Crystal & Space group & Method & Remark & Net magnetic moment [μB per atom] & measured \\
\hline
Mg-Au-Sn compound Mg$_7$Au$_2$Sn & I4/mmm & DFT (r2SCAN) & - & 0.00 & - \\
Ba2CoGe2O7 & P-421m & r2SCAN+U & - & 0.00 & saturation moment per atom = 0.2583 μB (in a saturating field, along c, 0.5 K, pulsed-field magnetization) \\
rhombohedral V-W-Mn-Co compound VWMnCo9 & R3m, no. 160 & DFT (r2SCAN) & - & 1.09 & - \\
AgCd$_2$InSe$_4$ (silver cadmium indium selenide) & I$\bar{4}$2m & DFT (r2SCAN) & - & 0.00 & - \\
Lu2TeS2 & Immm & HSE06+D3 & - & 0.00 & - \\
Hg-Pb compound Hg$_8$Pb$_3$ & P$\bar{1}$ & DFT (r2SCAN) & - & 0.00 & - \\
calcium arsenate & P2$_1$/c & r2SCAN+rVV10 & - & 0.00 & - \\
ScAsO$_3$ & R3m & hybrid DFT (HSE06) & - & 0.00 & - \\
MgV4S8 & F-43m & DFT (r2SCAN) & - & 0.46 & - \\
molybdenum nickel boride & Immm & DFT (r2SCAN) & - & 0.00 & - \\
Mg2NiTa2O8 & C2/m & DFT (r2SCAN) & the magnetic order is undecided & 0.15 & - \\
La$_2$SnAs (lanthanum tin arsenide) & Cmcm & DFT (r2SCAN) & - & 0.00 & - \\
InTe & I4/mcm & HSE06+D3 & - & 0.00 & - \\
Tb-Rh-Sn compound Tb$_2$Rh$_3$Sn$_5$ & Cmc2$_1$ & DFT (r2SCAN) & 4f moments left out & 0.00 & - \\
TaNiB2 & Pnma & DFT (r2SCAN) & - & 0.00 & - \\
Mg4ZnSe5 & Cmc21 & HSEsol & - & 0.00 & - \\
Pd5GeSb & P63cm & DFT (r2SCAN) & - & 0.00 & - \\
ErAl3(BO3)4 & R32 & DFT (r2SCAN) & 4f moments left out & 0.00 & - \\
KZr$_4$Se$_8$ (potassium zirconium selenide) & R$\bar{3}$m & DFT (r2SCAN) & - & 0.00 & - \\
Y3InN2 & P63/mmc & DFT (r2SCAN) & - & 0.00 & - \\
barium disulfide & C2/c & rev-vdW-DF2 & - & 0.00 & - \\
BaAg$_2$O$_2$ (barium silver oxide) & I4$_1$/amd & HSEsol & - & 0.00 & - \\
Zr-Rh compound ZrRh & Pnma & DFT (r2SCAN) & - & 0.00 & - \\
Mn2In2O7 & Fd-3m & r2SCAN+rVV10 & - & 0.55 & - \\